With DFT-PBE, we obtain for α-VSr$_2$O$_4$ (space group I4/mmm, No. 139) a net magnetization of 0.1 μB per atom.
Calculations on L10 PdNi with DFT-PBE yield a net magnetization of 0.5 μB per atom.
With DFT (LDA), we obtain for orthorhombic CuCoFe$_2$ (110) (space group Pmmm, No. 47) (8.3 Å film) a net magnetization of 1.7 μB per atom.
With MS2, we obtain for trigonal NiMnTe$_2$ (10$\bar{1}$0) (space group P$\bar{3}$m1, No. 164) (13.9 Å film) (remark: doubtful) a net magnetization of 0.8 μB per atom.
Calculations on the (010) surface of Fe2Co (space group Fmmm) (6.0 Å film) with DFT-PBEsol yield a net magnetization of 2.3 μB per atom.
With DFT (r2SCAN), we obtain for NaCl-type gadolinium monosulfide (110) (7.8 Å film) (remark: not the ground state) a net magnetization of 3.7 μB per atom.
Calculations on rhombohedral PtNi (space group R$\bar{3}$m, No. 166) with DFT-PBEsol yield a net magnetization of 0.5 μB per atom. Measurements on Ni0.5Pt0.5 (alloy, Fm-3m) find a saturation moment per atom of 0.22 μB (average moment per atom).
With DFT-PBEsol, we obtain for tetragonal Ni$_3$PtCo$_3$Fe (space group P$\bar{4}$m2, No. 115) a net magnetization of 1.3 μB per atom.
Calculations on dhcp cobalt with DFT-PBE yield a net magnetization of 1.6 μB per atom. As measured, Co (fcc) has a saturation moment per atom of 1.75 μB (extrapolated from high-temperature measurements on pure Co, magnetization).
With DFT-PBEsol, we obtain for a (111)-cut slab of PtFe$_3$ (about 9 Å thick) a net magnetization of 2.2 μB per atom.
With DFT (r2SCAN), we obtain for orthorhombic NiFeMn (110) (space group Pmmm, No. 47) (6.0 Å film) a net magnetization of 2.3 μB per atom.
With r2SCAN+rVV10, we obtain for GdAlO3 (space group R-3c) a net magnetization of 1.4 μB per atom.
Calculations on tetragonal VNbO$_4$ (space group I4$_1$md, No. 109) with hybrid DFT (HSE06) yield a net magnetization of 0.3 μB per atom.
With DFT (r2SCAN), we obtain for CaCr2O4 (space group Fd-3m) a net magnetization of 0.9 μB per atom.
With DFT (LDA), we obtain for a two-dimensional structure of rhombohedral FeCl$_2$ (iron(II) chloride) (space group R$\bar{3}$m, No. 166) (1 layer) a net magnetization of 1.3 μB per atom.
Calculations on the (111) surface plane of cubic Ni (nickel) (space group Fm$\bar{3}$m, No. 225) (8.0 Å film) with DFT (r2SCAN) yield a net magnetization of 0.8 μB per atom.